1. MoP in Cmcm: r2SCAN+SOC mean atomic volume 14.0 A^3/atom [measured: MoP (P-6m2): volume 14.35 Å³/atom (diffraction)]